First-principles data

crystal, symmetry, case, functional, remark, result, measured
SnGe3Se3Te, Pm, +2.4% biaxial strain in the (001) plane, LDA, -, calculated energy band gap 0.65 eV, -
Co4Mo2NbTa, "P-4m2, tetragonal", biaxially strained by +1.5% in the (001) plane, PET-OMat-S (machine-learned potential), -, strain energy per atom 3.275 meV/atom; direction-averaged in-plane stress σ_ip (positive for tension) 2.643 GPa, -
NbTa2W5, "Cmmm, orthorhombic", -, optB88-vdW, -, calculated energy band gap 0.00 eV, -
Sc4CoRu3C8, I-42m, at 1.5 GPa, r²SCAN, -, lattice parameter a 4.929 Å; c-axis length 14.68 Å; density 5.942 g/cm^3; mean nearest-neighbour (NN) spacing 1.769 Å; distance from ruthenium to the closest atom in its first coordination shell 2.113 Å; maximum first-shell Ru–neighbour separation r_max 2.207 Å, -
AlAsGa5P5, "P3m1, trigonal", -, PET-OMAD-S (machine-learned potential), -, mean atomic volume 20.6 Å3/atom, -
CaMgRb2Sb2, "P2_1/m, monoclinic", -, r²SCAN, -, mean atomic volume 37.7 Å3/atom, -
AgAl2AuS4, "P222_1, orthorhombic", constrained to the AgAuGa2S4 lattice, LDA, doubtful, m_h* (harmonic average over directions) 0.725 m_e, -
L12 Fe3Pt, Pm-3m, spins parallel, BEEF-vdW, -, calculated energy band gap 0.00 eV, -
C34H44, P-1, at 3 GPa, HSE06+D3, -, calculated min. direct gap 1.941 eV, -
CsKUBr6, F-43m, +1.5% biaxial strain in the (111) plane, r²SCAN-L, doubtful, electron spin polarization in an energy window around E_F 100 %, -
MoN2V, "Pmma, orthorhombic", -, MACE-MPA-0 (machine-learned potential), -, formation energy -0.65 eV atom⁻¹, -
BiS2Sc, "C2/c, monoclinic", -, GGA-PBEsol, -, mean atomic volume 23.9 Å3/atom, -
CsNaBr2, P4/nmm, +0.75% biaxial strain in the (001) plane, N12-SX, -, calculated min. direct gap 5.162 eV, -
PdCu, R-3m, at 3 GPa, r²SCAN, -, calculated energy band gap 0.00 eV, "PdCu (Pm-3m) at ambient pressure: band gap = 0 eV (metallic, no gap)"
NiAgGa4, P4/mmm, -3% uniaxial strain along [001], MS2, -, electronic density of states near the Fermi level (within about 0.2 eV) 0.331 states/eV per atom, -
C11H8BrN3O, "P-1, triclinic", -, rev-vdW-DF2, doubtful, electron effective mass 3.33 m_e, -